Computed values

When HfNbV2O8 in P2 is calculated with r²SCAN (remark: doubtful: it includes the strain energy of another functional's geometry), the enthalpy of formation is -3.0 eV atom⁻¹.
When Pb$_2$ZrTiO$_6$ in I4mm (ε$_{biax}$ = -0.8% in the (001) plane) is calculated with r²SCAN, the V/N is 14 Å³ per atom.
When CsRbPdHgI$_6$ in I-4m2 is calculated with MACE-MPA-0 (machine-learned potential), the V/N is 46 Å³ per atom.
When FeNi3B2 in Fmm2 (+2% uniaxial strain along [010]) is calculated with GGA-PBEsol (remark: not the ground state), the density of states N(E) averaged over approximately E$_F$ ± 0.2 eV is 0.801 states/eV per atom, the electron spin polarization in an energy window around E$_F$ is -27.99 %, the highest spin moment of any atom is 1.782 Bohr magnetons, the elastic strain energy is 3.336 meV atom⁻¹ and the tension-positive uniaxial stress is 6.142 GPa.
When rock-salt GeTe is calculated with r2SCAN+rVV10, the V/N is 26 Å³ per atom. Experiment gives it a volume of 27.16 Å³/atom (diffraction).
When NbWSSe$_3$ in P3m1 ((0001) in-plane biaxial strain of +3%, no out-of-plane cell relaxation) is calculated with GFN1-xTB (tight binding), the density of states N(E) averaged over approximately E$_F$ ± 0.2 eV is 0.831 states/eV per atom, the elastic strain energy is 16.46 meV atom⁻¹ and the average in-plane stress (σ$_{xx}$ + σ$_{yy}$)/2 (tensile > 0) is 4.536 GPa.
We ran GFN1-xTB (tight binding) on B3N2P in Cm (-1.2% uniaxial strain along [010]) and found that its V/N is 8 Å³ per atom.
We ran SevenNet-l3i5+D3(BJ) (machine-learned potential) on In$_3$AlN$_4$ in P3m1 and found that its V/N is 14 Å³ per atom.
When Mg3Zn5O8 in Pm (+0.75% shear strain between [001] and [010]) is calculated with GGA-PBE, the elastic strain energy is 0.097 meV atom⁻¹ and the shearing stress (τ) is 0.317 GPa.
When MgCo$_4$O$_5$ in I-4m2 is calculated with rigid-ion Morse (force field), the V/N is 12 Å³ per atom.
We ran GGA-PBEsol on a two-dimensional (2D) nanosheet of NbWS$_2$Se$_2$ (ε$_{xx}$ = +1%, other strain components zero, x ∥ shortest lattice vector) and found that its mean nearest-neighbor separation is 2.454 Å, its separation of the outermost nuclei along the surface normal is 3.235 Å, its shortest center-to-vertex distance in the W coordination polyhedron is 2.394 Å and its longest center-to-vertex distance in the W coordination polyhedron is 2.547 Å.
We ran r²SCAN on a two-dimensional (2D) nanosheet of TaSeS (remark: doubtful) and found that its E$_{vac}$ − E$_F$ is 5.7 eV.
We ran r²SCAN on W$_4$Mo$_3$N$_7$ in P-6m2 (ε$_{biax}$ = +1.2% in the (11-20) plane) and found that its ε$_{zz}$ (z normal to the (11-20) plane) is -0.781 %.
We ran GGA-PBEsol on YRh2Si2 in I4/mmm (at 6 GPa) and found that its lowest optical phonon frequency at Γ (imaginary shown as negative) is 149.2 cm⁻¹.
We ran LDA on BaPbZr$_2$O$_6$ in Pmm2 (-1.5% [001] uniaxial strain) and found that its lattice parameter along the a axis is 4.134 Å, its b is 8.260 Å, its unit-cell parameter c is 4.096 Å, its crystallographic density D$_x$ is 7.396 g/cm3, its longest center-to-vertex distance in the Ba coordination polyhedron is 3.070 Å and its average strain perpendicular to the loading direction is 0.411 %.
When GdAuAs in Pnma is calculated with PBE+U, the enthalpy of formation is -0.8 eV atom⁻¹.